Calculated properties

crystal & space group & case & functional & remark & calculated direct gap E$_g$,dir [eV] & experimental value \\
\hline
MgLa$_2$TiO$_6$ & R$\bar{3}$ & - & HSE06 & - & 4.927 & - \\
Bi$_2$SeTe$_2$ & - & two-dimensional (2D) nanosheet & HSE06 & - & 1.841 & - \\
ordered Zn$_{0.5}$Cd$_{0.5}$Ga$_2$O$_4$ & F$\bar{4}$3m & at 10 GPa & HSE06@PBE & - & 3.945 & - \\
TiSi$_2$O$_6$ & C222 & under +1.5% shear between [001] and [100] & r2SCAN & - & 4.618 & - \\
HfGeO$_4$ & P$\bar{4}$m2 & at the lattice parameters of HfZrO$_4$ & PBEsol & - & 0.273 & - \\
Ca$_2$BiNbO$_6$ & Amm2 & at the lattice parameters of Sr$_2$BiNbO$_6$ & r2SCAN+rVV10 & - & 3.501 & - \\
ordered Cd$_{0.25}$Mg$_{0.75}$O & - & two-dimensional (2D) nanosheet & HSE06@PBE & - & 4.039 & - \\
KSbO$_3$ & Pnma & biaxially strained by +1.2% in the (100) plane & HSE06@PBE & doubtful: a single step from semilocal orbitals may not be sound here & 0.526 & - \\
InB5N6 & P-62m & at 4 GPa & SCAN & - & 2.373 & - \\
ordered Cd$_{0.5}$Zn$_{0.5}$Te & P3m1 & biaxially strained by +1.6% in the (0001) plane & PBE+D3(BJ) & - & 0.885 & - \\
rutile MnF$_2$ & P4$_2$/mnm & - & r2SCAN & - & 3.059 & band gap = 9.0 eV (rutile) \\
tetragonal Sr$_2$MgWO$_6$ & - & +1.6% axial strain in the [001] direction & HSE06@PBE & - & 4.895 & unstrained Sr2MgWO6 (I4/m): band gap = 3.6 eV (powder, diffuse reflectance) \\